DFT results

rhombohedral scandium aluminum nitride ScAlN$_2$ (R3m) was studied in DFT (PBEsol), where its elastic stiffness coefficient c$_{33}$ equals 332.3 GPa, its elastic stiffness coefficient c$_{44}$ equals 31.55 GPa, its polycrystalline Poisson's ratio ν (Hill average) equals 0.348, its speed of sound (longitudinal, polycrystalline) equals 8.474 km s⁻¹, its isotropic aggregate V$_S$ equals 4.096 km s⁻¹ and its Debye characteristic temperature from elastic data equals 593.3 K.
Within DFT (PBEsol), MgZnSe2 (R-3m) is found to have an elastic stiffness coefficient c$_{33}$ of 132.9 GPa, an elastic stiffness coefficient c$_{44}$ of 33.22 GPa, a polycrystalline Poisson's ratio ν (Hill average) of 0.292, a speed of sound (longitudinal, polycrystalline) of 4.741 km s⁻¹, an isotropic aggregate V$_S$ of 2.568 km s⁻¹ and a Debye characteristic temperature from elastic data of 318.1 K.
Within DFT (PBEsol), NaBi (P4/mmm) is found to have an elastic stiffness coefficient c$_{33}$ of 51.43 GPa, an elastic stiffness coefficient c$_{44}$ of 12.71 GPa, a polycrystalline Poisson's ratio ν (Hill average) of 0.275, a speed of sound (longitudinal, polycrystalline) of 2.819 km s⁻¹, an isotropic aggregate V$_S$ of 1.572 km s⁻¹ and a Debye characteristic temperature from elastic data of 172.0 K. As measured, it has a Debye temperature of 140 K (tetragonal, calorimetric, low-temperature heat capacity).
tetragonal W-Ta compound W$_7$Ta (P$\bar{4}$m2) was studied in DFT (r2SCAN), where its elastic stiffness coefficient c$_{33}$ equals 584.5 GPa, its elastic stiffness coefficient c$_{44}$ equals 90.79 GPa, its polycrystalline Poisson's ratio ν (Hill average) equals 0.310, its speed of sound (longitudinal, polycrystalline) equals 5.057 km s⁻¹, its isotropic aggregate V$_S$ equals 2.655 km s⁻¹ and its Debye characteristic temperature from elastic data equals 348.3 K.
Within DFT (PBEsol), Ti3W3Al2 (R32) is found to have an elastic stiffness coefficient c$_{33}$ of 277.3 GPa, an elastic stiffness coefficient c$_{44}$ of 79.03 GPa, a polycrystalline Poisson's ratio ν (Hill average) of 0.332, a speed of sound (longitudinal, polycrystalline) of 5.233 km s⁻¹, an isotropic aggregate V$_S$ of 2.626 km s⁻¹ and a Debye characteristic temperature from elastic data of 351.9 K.
trigonal scandium indium yttrium nitride ScInYN$_3$ (P3m1) was studied in DFT (PBEsol), where its elastic stiffness coefficient c$_{33}$ equals 344.2 GPa, its elastic stiffness coefficient c$_{44}$ equals 88.24 GPa, its polycrystalline Poisson's ratio ν (Hill average) equals 0.261, its speed of sound (longitudinal, polycrystalline) equals 7.145 km s⁻¹, its isotropic aggregate V$_S$ equals 4.062 km s⁻¹ and its Debye characteristic temperature from elastic data equals 577.3 K.
tetragonal hafnium titanium nitride HfTi$_2$N$_3$ (I4/mmm) was studied in DFT (PBEsol), where its elastic stiffness coefficient c$_{33}$ equals 571.5 GPa, its elastic stiffness coefficient c$_{44}$ equals 146.1 GPa, its unscreened plasma energy averaged over polarisation directions equals 6.759 eV, its ħω_p,ab equals 7.820 eV, its Drude plasma frequency for light polarized along c equals 3.838 eV and its ρ$_{0λ}$ averaged over transport directions equals 7.697 10⁻¹⁶ Ω m².
Within DFT (PBEsol), hexagonal Pt-Rh-Cu compound PtRhCu$_6$ (P$\bar{6}$m2) is found to have an elastic stiffness coefficient c$_{33}$ of 317.2 GPa, an elastic stiffness coefficient c$_{44}$ of 42.72 GPa, a polycrystalline Poisson's ratio ν (Hill average) of 0.389, a speed of sound (longitudinal, polycrystalline) of 4.712 km s⁻¹, an isotropic aggregate V$_S$ of 2.011 km s⁻¹ and a Debye characteristic temperature from elastic data of 294.3 K.
Within DFT (PBEsol), trigonal Al$_2$GaPN$_2$ (P3m1) is found to have an elastic stiffness coefficient c$_{33}$ of 301.9 GPa, an elastic stiffness coefficient c$_{44}$ of 50.88 GPa, a polycrystalline Poisson's ratio ν (Hill average) of 0.306, a Vickers hardness predicted by an empirical model of 8.715 GPa, a speed of sound (longitudinal, polycrystalline) of 7.457 km s⁻¹ and an isotropic aggregate V$_S$ of 3.942 km s⁻¹.
Within DFT (PBEsol), tetragonal iridium oxide IrO$_2$ (P4$_2$/mnm) (at 6 gigapascals) is found to have an elastic stiffness coefficient c$_{33}$ of 714.1 GPa, an elastic stiffness coefficient c$_{44}$ of 109.5 GPa and a polycrystalline Poisson's ratio ν (Hill average) of 0.364.
B3As2Sb (I-4m2) was studied in DFT (LDA), where its elastic stiffness coefficient c$_{33}$ equals 256.1 GPa, its elastic stiffness coefficient c$_{44}$ equals 135.1 GPa, its polycrystalline Poisson's ratio ν (Hill average) equals 0.153, its Vickers hardness predicted by an empirical model equals 17.62 GPa, its speed of sound (longitudinal, polycrystalline) equals 7.031 km s⁻¹ and its isotropic aggregate V$_S$ equals 4.498 km s⁻¹.
Within DFT (PBEsol), tetragonal tungsten vanadium carbide WVC (I$\bar{4}$m2) is found to have an elastic stiffness coefficient c$_{33}$ of 279.5 GPa, an elastic stiffness coefficient c$_{44}$ of 127.6 GPa, a polycrystalline Poisson's ratio ν (Hill average) of 0.264, a speed of sound (longitudinal, polycrystalline) of 6.080 km s⁻¹, an isotropic aggregate V$_S$ of 3.442 km s⁻¹ and a Debye characteristic temperature from elastic data of 502.7 K.
Within DFT (r2SCAN), tetragonal hafnium titanium carbide HfTi$_3$C$_4$ (P4/mmm) is found to have an elastic stiffness coefficient c$_{33}$ of 527.2 GPa, an elastic stiffness coefficient c$_{44}$ of 184.1 GPa, a polycrystalline Poisson's ratio ν (Hill average) of 0.199, a speed of sound (longitudinal, polycrystalline) of 8.429 km s⁻¹, an isotropic aggregate V$_S$ of 5.167 km s⁻¹ and a Debye characteristic temperature from elastic data of 768.3 K.
tetragonal indium aluminum phosphide In$_3$AlP$_4$ (P$\bar{4}$m2) was studied in DFT (PBEsol), where its elastic stiffness coefficient c$_{33}$ equals 100.4 GPa, its elastic stiffness coefficient c$_{44}$ equals 46.03 GPa, its polycrystalline Poisson's ratio ν (Hill average) equals 0.289, its Vickers hardness predicted by an empirical model equals 5.277 GPa, its speed of sound (longitudinal, polycrystalline) equals 5.251 km s⁻¹ and its isotropic aggregate V$_S$ equals 2.859 km s⁻¹.
wakefieldite (VYO$_4$) was studied in DFT (PBEsol), where its elastic stiffness coefficient c$_{33}$ equals 316.0 GPa, its elastic stiffness coefficient c$_{44}$ equals 45.89 GPa, its polycrystalline Poisson's ratio ν (Hill average) equals 0.337, its speed of sound (longitudinal, polycrystalline) equals 6.927 km s⁻¹, its isotropic aggregate V$_S$ equals 3.438 km s⁻¹ and its Debye characteristic temperature from elastic data equals 486.7 K. When it is measured, the C33 is 313.7 GPa (zircon, 300 K, ultrasonic) and the C44 is 48.2 GPa (zircon, 300 K, ultrasonic). When VYO4 (I41/amd) is measured, the Poisson's ratio is 0.33 (single crystal, Nd-doped).
Within DFT (PBEsol), O3-RhNaO$_2$ is found to have an elastic stiffness coefficient c$_{33}$ of 162.7 GPa, an elastic stiffness coefficient c$_{44}$ of 57.62 GPa, a polycrystalline Poisson's ratio ν (Hill average) of 0.270, a speed of sound (longitudinal, polycrystalline) of 6.052 km s⁻¹, an isotropic aggregate V$_S$ of 3.395 km s⁻¹ and a Debye characteristic temperature from elastic data of 509.2 K.
GaAlN2 (P4/mmm) was studied in DFT (PBEsol), where its elastic stiffness coefficient c$_{33}$ equals 402.3 GPa, its elastic stiffness coefficient c$_{44}$ equals 255.0 GPa, its polycrystalline Poisson's ratio ν (Hill average) equals 0.201, its speed of sound (longitudinal, polycrystalline) equals 9.227 km s⁻¹, its isotropic aggregate V$_S$ equals 5.642 km s⁻¹ and its Debye characteristic temperature from elastic data equals 896.1 K.
Within DFT (PBEsol), rhombohedral magnesium zinc oxide MgZnO$_2$ (R$\bar{3}$m) (biaxially strained by +3% in the (0001) plane) is found to have an elastic stiffness coefficient c$_{33}$ of 271.0 GPa, an elastic stiffness coefficient c$_{44}$ of 65.01 GPa, an E$_{strain}$ of 16.89 meV per atom, an avg. in-plane stress (+ = tension) of 9.696 GPa, a polycrystalline Poisson's ratio ν (Hill average) of 0.290 and a speed of sound (longitudinal, polycrystalline) of 6.833 km s⁻¹.
Within DFT (PBEsol), trigonal Ag-Al compound AgAl (P$\bar{3}$m1) is found to have an elastic stiffness coefficient c$_{33}$ of 175.3 GPa, an elastic stiffness coefficient c$_{44}$ of 21.39 GPa, a polycrystalline Poisson's ratio ν (Hill average) of 0.378, a speed of sound (longitudinal, polycrystalline) of 4.468 km s⁻¹, an isotropic aggregate V$_S$ of 1.980 km s⁻¹ and a Debye characteristic temperature from elastic data of 262.3 K.
SrPd5 (P6/mmm) was studied in DFT (PBEsol), where its elastic stiffness coefficient c$_{33}$ equals 249.0 GPa, its elastic stiffness coefficient c$_{44}$ equals 60.32 GPa, its polycrystalline Poisson's ratio ν (Hill average) equals 0.312, its speed of sound (longitudinal, polycrystalline) equals 4.637 km s⁻¹, its isotropic aggregate V$_S$ equals 2.425 km s⁻¹ and its Debye characteristic temperature from elastic data equals 307.8 K.
Within DFT (PBEsol), scheelite-type NaO$_4$Re is found to have an elastic stiffness coefficient c$_{33}$ of 50.81 GPa, an elastic stiffness coefficient c$_{44}$ of 12.96 GPa, a polycrystalline Poisson's ratio ν (Hill average) of 0.297, a speed of sound (longitudinal, polycrystalline) of 2.935 km s⁻¹, an isotropic aggregate V$_S$ of 1.578 km s⁻¹ and a Debye characteristic temperature from elastic data of 218.0 K.
Within DFT (PBEsol), tetragonal hafnium tantalum niobium carbide Hf$_2$TaNbC$_4$ (P4/mmm) is found to have an elastic stiffness coefficient c$_{33}$ of 664.0 GPa, an elastic stiffness coefficient c$_{44}$ of 187.7 GPa, a polycrystalline Poisson's ratio ν (Hill average) of 0.201, a speed of sound (longitudinal, polycrystalline) of 6.890 km s⁻¹, an isotropic aggregate V$_S$ of 4.214 km s⁻¹ and a Debye characteristic temperature from elastic data of 613.0 K.
chalcopyrite AgInS2 (I-42d) was studied in DFT (PBEsol), where its elastic stiffness coefficient c$_{33}$ equals 75.18 GPa, its elastic stiffness coefficient c$_{44}$ equals 23.09 GPa, its polycrystalline Poisson's ratio ν (Hill average) equals 0.381, its speed of sound (longitudinal, polycrystalline) equals 4.122 km s⁻¹, its isotropic aggregate V$_S$ equals 1.806 km s⁻¹ and its Debye characteristic temperature from elastic data equals 210.9 K. Experiment gives it a Debye temperature of 201 K (chalcopyrite).
hexagonal Be (P6$_3$/mmc) (at 1.5 gigapascals) was studied in DFT (PBEsol), where its elastic stiffness coefficient c$_{33}$ equals 391.8 GPa, its elastic stiffness coefficient c$_{44}$ equals 168.6 GPa, its polycrystalline Poisson's ratio ν (Hill average) equals 0.058, its speed of sound (longitudinal, polycrystalline) equals 13.38 km s⁻¹, its isotropic aggregate V$_S$ equals 9.162 km s⁻¹ and its Debye characteristic temperature from elastic data equals 1501 K. In the lab, Be (P63/mmc) at ambient pressure shows a Poisson's ratio of 0.08 (I-70A commercial grade), a longitudinal speed of sound of 12.5 km/s, a transverse speed of sound of 8880 m/s (293 K) and a Debye temperature of 1481 K (compiled low-temperature limit). In the lab, Be (hcp, P63/mmc) at ambient pressure shows a C33 of 336.4 GPa (single crystal, 298 K). In the lab, Be (hexagonal, P63/mmc) at ambient pressure shows a C44 of 165.8 GPa (single crystal, 150 K).
LiPt (P-6m2) was studied in DFT (PBEsol), where its elastic stiffness coefficient c$_{33}$ equals 173.6 GPa, its elastic stiffness coefficient c$_{44}$ equals 27.66 GPa, its polycrystalline Poisson's ratio ν (Hill average) equals 0.307, its speed of sound (longitudinal, polycrystalline) equals 4.066 km s⁻¹, its isotropic aggregate V$_S$ equals 2.145 km s⁻¹ and its Debye characteristic temperature from elastic data equals 300.1 K.
Within DFT (PBEsol), rhombohedral indium gallium nitride InGaN$_2$ (R$\bar{3}$m) (+2% strain applied along the [0001] axis) is found to have an elastic stiffness coefficient c$_{33}$ of 404.2 GPa, an elastic stiffness coefficient c$_{44}$ of 96.93 GPa, an E$_{strain}$ of 4.859 meV per atom, a σ (uniaxial, tension positive) of 7.413 GPa, a polycrystalline Poisson's ratio ν (Hill average) of 0.295 and a speed of sound (longitudinal, polycrystalline) of 6.231 km s⁻¹.
Hf2NbCN2 (I4mm) was studied in DFT (PBEsol), where its elastic stiffness coefficient c$_{33}$ equals 623.0 GPa, its elastic stiffness coefficient c$_{44}$ equals 138.8 GPa, its polycrystalline Poisson's ratio ν (Hill average) equals 0.243, its speed of sound (longitudinal, polycrystalline) equals 6.652 km s⁻¹, its isotropic aggregate V$_S$ equals 3.877 km s⁻¹ and its Debye characteristic temperature from elastic data equals 570.2 K.
Within DFT (PBEsol), PtS (P42/mmc) is found to have an elastic stiffness coefficient c$_{33}$ of 329.0 GPa, an elastic stiffness coefficient c$_{44}$ of 28.27 GPa, a polycrystalline Poisson's ratio ν (Hill average) of 0.395, a speed of sound (longitudinal, polycrystalline) of 4.350 km s⁻¹, an isotropic aggregate V$_S$ of 1.809 km s⁻¹ and a Debye characteristic temperature from elastic data of 231.4 K.
β-cristobalite SiO2 (I-42d) (+0.75% biaxial strain in the (001) plane) was studied in DFT (PBEsol), where its elastic stiffness coefficient c$_{33}$ equals 80.43 GPa, its elastic stiffness coefficient c$_{44}$ equals 20.93 GPa, its E$_{strain}$ equals 0.130 meV per atom, its avg. in-plane stress (+ = tension) equals 0.311 GPa, its polycrystalline Poisson's ratio ν (Hill average) equals 0.053 and its speed of sound (longitudinal, polycrystalline) equals 5.330 km s⁻¹. In the lab, unstrained SiO2 (amorphous, fused quartz) shows a longitudinal speed of sound of 5.96 km/s. In the lab, unstrained SiO2 (amorphous, vitreous) shows a Poisson's ratio of 0.17 (298 K).
Within DFT (PBEsol), rhombohedral indium aluminum nitride InAlN$_2$ (R$\bar{3}$m) is found to have an elastic stiffness coefficient c$_{33}$ of 469.2 GPa, an elastic stiffness coefficient c$_{44}$ of 121.4 GPa, a polycrystalline Poisson's ratio ν (Hill average) of 0.241, a speed of sound (longitudinal, polycrystalline) of 7.635 km s⁻¹, an isotropic aggregate V$_S$ of 4.462 km s⁻¹ and a Debye characteristic temperature from elastic data of 674.5 K.
tetragonal calcium copper silicide CaCu$_2$Si$_2$ (I4/mmm) was studied in DFT (PBEsol), where its elastic stiffness coefficient c$_{33}$ equals 186.9 GPa, its elastic stiffness coefficient c$_{44}$ equals 62.94 GPa, its polycrystalline Poisson's ratio ν (Hill average) equals 0.261, its speed of sound (longitudinal, polycrystalline) equals 6.190 km s⁻¹, its isotropic aggregate V$_S$ equals 3.520 km s⁻¹ and its Debye characteristic temperature from elastic data equals 464.3 K.
Ta2HfC3 (I4/mmm) was studied in DFT (PBEsol), where its elastic stiffness coefficient c$_{33}$ equals 704.4 GPa, its elastic stiffness coefficient c$_{44}$ equals 190.0 GPa, its unscreened plasma energy averaged over polarisation directions equals 6.783 eV, its ħω_p,ab equals 6.660 eV, its Drude plasma frequency for light polarized along c equals 7.022 eV and its ρ$_{0λ}$ averaged over transport directions equals 9.142 10⁻¹⁶ Ω m².